{"compound": "CdCO3", "space_group": "R3m", "method": "HSE06", "calculated bandgap [eV]": 2.95}
{"compound": "TlLuF6", "space_group": "P-6", "method": "r2SCAN", "ρ [g/cm^3]": 7.97, "ΔE vs. competing phases [meV/atom]": 14, "atomisation energy per atom [eV atom⁻¹]": 4.65}
{"compound": "Y3Mn2Si3", "space_group": "Cmcm", "method": "r2SCAN", "highest magnetic moment on any atom [μ_B]": 3.50, "saturation magnetic polarisation J_s [T]": 0.00, "modulus of the electron spin polarization P(E_F) [%]": 0.0, "energy change from FM to the most stable non-FM ordering [meV per magnetic atom]": -59}
{"compound": "Zn3In2S6", "space_group": "P3m1", "method": "r2SCAN+rVV10", "ΔE vs. competing phases [meV/atom]": 81, "atomisation energy per atom [eV atom⁻¹]": 3.42}
{"compound": "Zr2GaAl3", "space_group": "P63/mmc", "method": "r2SCAN", "net magnetization [μB per atom]": 0.00}
{"compound": "C3H3S2Br", "space_group": "Fmm2", "method": "r2SCAN+D4", "ρ [g/cm^3]": 1.97, "ΔE vs. competing phases [meV/atom]": 154}
{"compound": "1:2 ordered perovskite Ba3CoNb2O9", "observed": "saturation moment per atom 0.1 μB (powder, in a saturating field, 0.5 K, SQUID magnetometry)", "method": "r2SCAN+U", "net magnetization [μB per atom]": 0.00}
{"compound": "MnSe", "space_group": "Pm-3m", "observed": "MnSe (α, Fm-3m): formation enthalpy -0.8887 eV/atom (298.15 K)", "method": "PBE", "formation enthalpy [eV atom⁻¹]": 0.01}
{"compound": "MnPd3O4", "space_group": "P-43n", "method": "r2SCAN+U", "ρ [g/cm^3]": 7.81, "ΔE vs. competing phases [meV/atom]": 71, "N(E_F) [per eV per atom]": 0.18}
{"compound": "Ca2YTaO6", "space_group": "P21/c", "method": "HSE06", "formation enthalpy [eV atom⁻¹]": -3.29}
{"compound": "TiCl2F", "space_group": "I41md", "method": "a test of r2SCAN+U+rVV10's magnetic order (no splitting calculated)", "mean AM spin splitting at the HSE06 level [eV]": 0.000}
{"compound": "Gd2Sb", "space_group": "I4/mmm", "method": "PBE", "atomic volume [Å³ per atom]": 29.2}